Computed values

CsCl-type CsH (Pm3̄m, #221) was studied in PBE, where its volume per atom equals 28.5 A^3/atom. As measured, CsH (Fm-3m) has a volume of 32.40 Å³/atom (diffraction).
Hf2 O8 Ti1 Zr1 (P4̄2m, #111) was studied in PBEsol, where its static dielectric constant κ equals 31.1.
P substituting for Se in Cd2SeTe (R3m) (1 in 7) was studied in r2SCAN, where its lattice parameter a equals 4.458 Å, its lattice parameter c equals 22.06 Å, its average distance from the dopant site to its 4 nearest neighbors equals 2.508 Å and its ΔV/V (per-atom volumes) equals -1.138 %.
Within HSE06, Ca2 Mg1 Pb2 Sr1 (Pmn2₁, #31) (remark: doubtful: the step to a band edge, which was taken from another method's bands, may not hold here) is found to have a calculated Eg of 0.00 eV.
The neutral Ca self-interstitial in Ca1 Si1 Sr1 (Pnma, #62) (relative to the pure elements, supercell of 24 atoms) was studied in optB86b-vdW (remark: doubtful: it includes the strain energy of another functional's geometry), where its defect formation enthalpy ΔHf equals 2.68 eV.
Ca1 F1 H1(110) (F4̄3m, #216) (film thickness 7.6 Å) was studied in PBE, where its CBM depth below vacuum equals 0.98 eV.
A Te-on-I substitution in F4 I1 K1 (Fmmm, #69) (site fraction 1/4) was studied in SCAN, where its net μ_spin per cell equals 1 Bohr magnetons and its max. atomic spin moment ms equals 0.472 Bohr magnetons.
Within HSE06@PBE, ordered Ge₀.₅Si₀.₅O₂(110) (C222₁, #20) (film thickness 5.1 Å) is found to have a CBM depth below vacuum of 3.85 eV.
Within PET-OMat-S (machine-learned potential), Al2 As1 Ga3 Sb4 (Cm, #8) is found to have a volume per atom of 28.7 A^3/atom.
Ag1 Zn7 (P6̄m2, #187) was studied in PET-OMAD-S (machine-learned potential) (remark: doubtful: the cell and its end members may not have kept one structure), where its enthalpy of mixing ΔH_mix with respect to pure P63/mmc zinc and P63/mmc silver equals -47.59 meV atom⁻¹.
Within PBEsol, a neutral O monovacancy in Ba2 O6 Sn1 Zr1 (Fm3̄m, #225) (simulation box of 40 atoms) is found to have a calculated largest Eg near the Fermi energy of 2.485 eV and a calculated E_gap (HOMO-LUMO) of 2.485 eV. Measurements on undoped BaZr0.5Sn0.5O3 (alloy, Pm-3m) find a band gap of 4.2 eV (UV-vis diffuse reflectance at room temperature).
A sheet of NbSnS2Se2 (Cm) (1 layer) was studied in PBE+D3(BJ), where its avg. NN distance rNN equals 2.528 Å, its vertical distance between the top and bottom atoms equals 3.087 Å, its lattice parameter a equals 3.585 Å and its lattice parameter b equals 6.593 Å.
Within PBEsol, ordered Mg₀.₅Zn₀.₅O(010) (Pmc2₁, #26) (film thickness 16.8 Å) is found to have a CBM depth below vacuum of 3.51 eV.
Within PBEsol, hexagonal NiSb(101̄0) (film thickness 10.2 Å) is found to have a surface formation energy of 1.02 J m⁻².
Within SCAN, a neutral Si monovacancy in C1 Si1 (I4̄m2, #119) (32-atom simulation cell, +1% equibiaxial strain parallel to (001)) (remark: doubtful) is found to have a calculated largest Eg near the Fermi energy of 0.618 eV. Experimentally, undoped C1 Si1 (α, P63mc) has a band gap of 3.03 eV (0 K).
The (11-20) surface of MgCu3 (R-3m) (5.4 Å film) was studied in revPBE, where its mean density of states in a window of roughly ±0.2 eV centred on EF equals 0.404 states/eV per atom.
Nb1 Se4 V1(001) (P2₁/c, #14) (film thickness 11.5 Å) was studied in PBEsol, where its avg. NN distance rNN equals 2.396 Å, its film thickness (nucleus to nucleus) equals 9.870 Å and its min. internuclear distance equals 2.276 Å.
A two-dimensional crystal of Mo2 S1 Se3 Te4 W2 was studied in HSE06@PBE (remark: doubtful), where its E_vac − E_VBM equals 5.64 eV.
Within PET-OMat-S (machine-learned potential), Y2Sc4AlN7 (Imm2) is found to have an enthalpy of formation of -1.69 eV per atom.
Within r2SCAN+D3(BJ), a two-dimensional crystal of ordered WS₁.₅Te₀.₅ (Pmc2₁, #26) (layer count 1) is found to have an electron effective mass of 0.43 m0.
Within PBE0@PBE, F1 O2 Rb1 S1 (P2₁/m, #11) is found to have a calculated Eg of 6.51 eV.
Ag1 In1 Ti2(110) (P4mm, #99) (film thickness 7.0 Å) was studied in LDA, where its surface formation energy equals 1.51 J m⁻².
Within revPBE, ordered Cd₀.₅Zn₀.₅O(010) (Pmc2₁, #26) (film thickness 18.0 Å) (remark: doubtful: it includes the strain energy of another functional's geometry) is found to have a surface formation energy of 0.69 J m⁻².
A (10-10) film of PdAuSn2 (about 15 Å thick, with In for the outermost Sn) was studied in r2SCAN (remark: doubtful), where its mean density of states in a window of roughly ±0.2 eV centred on EF equals 0.356 states/eV per atom.